Calculated properties

When PbZnSSe [P3m1] is calculated with PET-MAD-S 1.6 (machine-learned potential), the enthalpy of formation is -0.7 eV per atom.
When PbF4 [I4/mmm] (with the lattice vectors of SnF4) is calculated with PBE0, the calculated minimum direct energy gap is 4.784 eV.
We ran MACE-MPA-0 (machine-learned potential) on ordered Cd0.5Zn0.5S [I-42d] and found that its Hill shear modulus is 23.32 GPa, its Hill Young's modulus E_H is 61.86 GPa, its elastic stiffness coefficient c11 is 78.80 GPa, its elastic stiffness coefficient c12 is 50.82 GPa, its elastic stiffness coefficient c13 is 50.19 GPa and its elastic stiffness coefficient c33 is 74.65 GPa.
When β-Y2Si2O7 [C2/m] (-2% biaxial strain in the (100) plane) is calculated with DFT (r2SCAN), the atomic volume is 13 Å^3/atom. Experimentally, unstrained Y2Si2O7 (C2/m) has a volume of 12.91 Å³/atom (100 K, diffraction).
When VMoN2 [P-3m1] (biaxially strained by +2.4% in the (0001) plane) is calculated with revTPSS, the electronic DOS in a window of about ±0.2 eV centered on the Fermi energy is 0.490 states/eV per atom and the ⟨v_F⟩ is 4.670 10⁵ m/s.
We ran r2SCAN+D3(BJ) on rutile (TiO2) (biaxially strained by +0.5% in the (001) plane) and found that its total energy per atom referenced to zero strain is 0.631 meV atom⁻¹ and its avg. in-plane stress (+ = tension) is 1.938 GPa.
We ran DFT (PBEsol) on Heusler TiCo2Sn [Fm-3m] and found that its bulk modulus B is 185 GPa.
When MoAu7 [Fm-3m] is calculated with PET-OMat-S (machine-learned potential), the atomic volume is 18 Å^3/atom.
When B1 NaBr is calculated with GW (G0W0 from LDA), the calculated electronic band gap is 6.5 eV. In experiments on it, the band gap is 7.5 eV (NaCl structure).
We ran hybrid DFT (HSE06) on ScCu2GaO4 [P-3m1] and found that its calculated minimum direct energy gap is 3.403 eV.
We ran PET-OMat-S (machine-learned potential) on La2Mn2N3Cl3 [P-6m2] (remark: without LO-TO splitting) and found that its highest Γ-point phonon frequency is 557 cm⁻¹.
We ran DFT (PBEsol) on CoMo3 [Immm] (on the lattice of WMo3) and found that its electronic DOS in a window of about ±0.2 eV centered on the Fermi energy is 1.067 states/eV per atom, its ⟨v_F⟩ is 3.573 10⁵ m/s, its spin polarization near the Fermi level is -9.71 %, its maximum spin magnetic moment on a single atom is 1.409 Bohr magnetons, its polarization-averaged intraband plasma energy is 5.367 eV and its directionally averaged resistivity–mean free path product is 7.316 10⁻¹⁶ Ω m².